First-principles data

IrSn2 in P42/mnm | PBEsol | volume per atom 24.5 Å3/atom; vs measured: IrSn2 (Fm-3m): volume = 21.22 Å³/atom (diffraction)